Formula & Symmetry & Case & experiment & Method & Result \\
\hline
ordered ZnS0.25Se0.75 & I-42m, #121 & uniaxial [001] strain of -1% & - & r2SCAN meta-GGA & low-frequency dielectric constant 9.2 \\
ordered Rb0.5K0.5CdP & P-3m1, #164 & - & - & BEEF-vdW & V/N 30.6 Å^3/atom \\
CeCuGe & P63/mmc & - & saturation moment per atom = 0.4 μB (powder, 4.2 K, magnetization to 35 T extrapolated to zero field) & r2SCAN meta-GGA & net spin moment 0.34 μB/atom \\
ZrCoZn & Cmcm, #63 & uniaxial [001] strain of -1.6% & - & r2SCAN meta-GGA & calculated band gap 0.00 eV \\